First-principles data

* EuTe in #139, Yb-on-Eu substitution, 25% Yb-doped, under -2% (001) epitaxial strain: GGA-PBE length of lattice vector a 4.517 Å, cell parameter along the c axis 6.493 Å, average distance from the impurity site to the 6 nearest atoms 3.196 Å, relative variation of the volume per atom -0.638 %
* ScInSi2O7 in C2, N substituting for O (site 3 of 4), 7.14% N: GGA-PBEsol length of lattice vector a 6.598 Å, length of lattice vector b 8.606 Å, cell parameter along the c axis 4.747 Å, average distance from the impurity site to the 2 nearest atoms 1.679 Å, relative variation of the volume per atom 0.895 %
* W4SeTe7 in P3m1, Sb substituting for W (site 2 of 4), 1 in 12: rev-vdW-DF2 length of lattice vector a 3.572 Å, cell parameter along the c axis 27.71 Å, average distance from the impurity site to the 6 nearest atoms 2.889 Å, relative variation of the volume per atom 2.802 %
* CoAl6 in #12: GGA-PBE length of lattice vector a 8.724 Å, length of lattice vector b 3.910 Å, cell parameter along the c axis 6.171 Å, density 3.519 g/cm^3, mean nearest-neighbour distance 2.671 Å, angle β between the conventional lattice vectors a and c 98.08 deg
* Ba2InBi in #38: GGA-PBE length of lattice vector a 4.890 Å, length of lattice vector b 5.314 Å, cell parameter along the c axis 12.97 Å, density 5.899 g/cm^3, mean nearest-neighbour distance 3.429 Å, minimum distance between any two atoms 3.175 Å
* NbVN2 in #174: GGA-PBEsol length of lattice vector a 4.908 Å, cell parameter along the c axis 5.493 Å
* TaMoS3Se in #156, As-on-S substitution (site 3 of 3), dopant: As, 8.33%: rev-vdW-DF2 length of lattice vector a 3.281 Å, cell parameter along the c axis 12.46 Å, average distance from the impurity site to the 3 nearest atoms 2.619 Å, relative variation of the volume per atom 0.546 %
* Pb2ZrTaO6 in #123, N-on-O substitution (next to 2 Ta), dopant: N, 8.33%: r²SCAN length of lattice vector a 5.774 Å, cell parameter along the c axis 4.205 Å, average distance from the impurity site to the 2 nearest atoms 1.921 Å, relative variation of the volume per atom 0.718 %
* MgHgTe2 in #160, Na-on-Mg substitution, 1-in-7 replacement: r²SCAN length of lattice vector a 4.636 Å, cell parameter along the c axis 22.52 Å, average distance from the impurity site to the 4 nearest atoms 2.967 Å, relative variation of the volume per atom 0.934 %
* CdHgSSe in #156, Sb-on-Se substitution, 1-in-9 replacement: GGA-PBEsol length of lattice vector a 4.224 Å, cell parameter along the c axis 7.004 Å, average distance from the impurity site to the 4 nearest atoms 2.715 Å, relative variation of the volume per atom 0.804 %
* berndtite (SnS2) in #164, Al-on-Sn substitution, 11.1% Al-doped, under -2.4% (0001) epitaxial strain: PBE+D3(BJ) length of lattice vector a 3.579 Å, cell parameter along the c axis 5.673 Å, average distance from the impurity site to the 6 nearest atoms 2.435 Å, relative variation of the volume per atom -4.104 %
* Cd2ZnS3 in #44, As-on-S substitution (next to 2 Cd and 2 Zn), 1-in-15 replacement: r²SCAN length of lattice vector a 4.040 Å, length of lattice vector b 12.03 Å, cell parameter along the c axis 5.792 Å, average distance from the impurity site to the 4 nearest atoms 2.511 Å, relative variation of the volume per atom 0.804 %
* wurtzite GaP in P63mc: GGA-PBEsol length of lattice vector a 3.833 Å, cell parameter along the c axis 6.319 Å [experiment: GaP (P63mc): a = 3.842, c = 6.335 Å (nanostructure, synchrotron X-ray diffraction)]
* Nb2W2Se5Te3 in #156: PBE+D3(BJ) length of lattice vector a 3.429 Å, cell parameter along the c axis 26.00 Å
* Na2CrO4 in #63: r²SCAN (remark: doubtful) length of lattice vector a 5.840 Å, length of lattice vector b 9.151 Å, cell parameter along the c axis 7.085 Å [experiment: a = 5.862, b = 9.251, c = 7.145 Å (diffraction, on the paper's own axes)]
* alpha-PbO2-type SnO2: GGA-PBE length of lattice vector a 4.789 Å, length of lattice vector b 5.825 Å, cell parameter along the c axis 5.305 Å, density 6.764 g/cm^3, mean nearest-neighbour distance 2.064 Å, mean bond length at the O site for 3-fold coordination 2.096 Å [experiment: a = 4.714, b = 5.727, c = 5.214 Å (powder, X-ray diffraction, on the paper's own axes); SnO2 (P42/mnm): density 7 g/cm³ (288 to 298 K)]
* MgZn3O4 in #121, Ga-on-Zn substitution (site 1 of 2), 1-in-12 replacement: GGA-PBEsol length of lattice vector a 4.564 Å, cell parameter along the c axis 9.124 Å, average distance from the impurity site to the 4 nearest atoms 1.892 Å, relative variation of the volume per atom 0.746 %
* NaCl-type YS: r²SCAN length of lattice vector a 5.523 Å, density 4.768 g/cm^3, mean nearest-neighbour distance 2.762 Å, minimum distance between any two atoms 2.762 Å [experiment: a = 5.5 Å (NaCl structure), density 4.92 g/cm³ (cubic)]
* LaYTa2O8 in #3: GGA-PBE length of lattice vector a 5.246 Å, length of lattice vector b 5.668 Å, cell parameter along the c axis 5.426 Å
* PbSnSe2 in P1, Au substituting for Pb (site 1 of 3), 1 in 6: GGA-PBEsol length of lattice vector a 4.222 Å, length of lattice vector b 7.320 Å, cell parameter along the c axis 11.25 Å, average distance from the impurity site to the 6 nearest atoms 2.917 Å, relative variation of the volume per atom -1.482 %
* WMoS3Te in #156, Br-on-S substitution (site 1 of 3), 1-in-12 replacement: PBE+D3(BJ) length of lattice vector a 3.238 Å, cell parameter along the c axis 12.61 Å, average distance from the impurity site to the 3 nearest atoms 2.651 Å, relative variation of the volume per atom 1.527 %
* WTiTe4 in #187, Bi-on-Te substitution (next to 3 Ti), dopant: Bi, 6.25%: rev-vdW-DF2 length of lattice vector a 3.575 Å, cell parameter along the c axis 14.20 Å, average distance from the impurity site to the 3 nearest atoms 3.027 Å, relative variation of the volume per atom 0.046 %
* K2TiF6 in #164, Tl-on-K substitution, 1-in-6 replacement: GGA-PBE length of lattice vector a 5.868 Å, cell parameter along the c axis 4.804 Å, average distance from the impurity site to the 12 nearest atoms 3.023 Å, relative variation of the volume per atom 2.298 %
* Pb3SSe2 in #139, As-on-Se substitution, 1-in-10 replacement: r²SCAN length of lattice vector a 4.312 Å, cell parameter along the c axis 18.27 Å, average distance from the impurity site to the 6 nearest atoms 2.978 Å, relative variation of the volume per atom -0.926 %
* Ti2WMoSi4 in Pmm2, Zr substituting for Ti (next to 6 Si, 2 Ti and 4 W), 1 in 8: GGA-PBEsol length of lattice vector a 3.059 Å, length of lattice vector b 8.039 Å, cell parameter along the c axis 4.733 Å, average distance from the impurity site to the 12 nearest atoms 2.818 Å, relative variation of the volume per atom 1.579 %
* Li2PtSb in #216, Bi-on-Sb substitution, 1-in-8 replacement: GGA-PBE length of lattice vector a 6.382 Å, average distance from the impurity site to the 8 nearest atoms 2.838 Å, relative variation of the volume per atom 1.262 %
* CuPt-ordered InGaSb2 in #160: GGA-PBEsol length of lattice vector a 4.467 Å, cell parameter along the c axis 21.93 Å, density 5.628 g/cm^3, mean nearest-neighbour distance 2.693 Å, minimum distance between any two atoms 2.646 Å
* NbMoN2 in #25, C-on-N substitution (next to 2 Mo and 4 Nb), dopant: C, 25%: GGA-PBEsol length of lattice vector a 2.819 Å, length of lattice vector b 2.914 Å, cell parameter along the c axis 5.032 Å, average distance from the impurity site to the 6 nearest atoms 2.193 Å, relative variation of the volume per atom 0.922 %
* Cd3ZnSe4 in #215, S-on-Se substitution, 1-in-16 replacement: GGA-PBEsol length of lattice vector a 5.956 Å, average distance from the impurity site to the 4 nearest atoms 2.492 Å, relative variation of the volume per atom -0.852 %
* Ta2W2GeSi7 in #44: GGA-PBE length of lattice vector a 4.632 Å, length of lattice vector b 4.633 Å, cell parameter along the c axis 16.15 Å
* ZnS in I-4m2, under -1% of biaxial strain in the (001) plane: GGA-PBEsol length of lattice vector a 3.751 Å, cell parameter along the c axis 5.415 Å
* orthorhombic MgGeN2 in Pna21, S substituting for N (site 1 of 2), 1 in 16: GGA-PBEsol length of lattice vector a 5.634 Å, length of lattice vector b 6.711 Å, cell parameter along the c axis 5.256 Å, average distance from the impurity site to the 4 nearest atoms 2.359 Å, relative variation of the volume per atom 5.332 %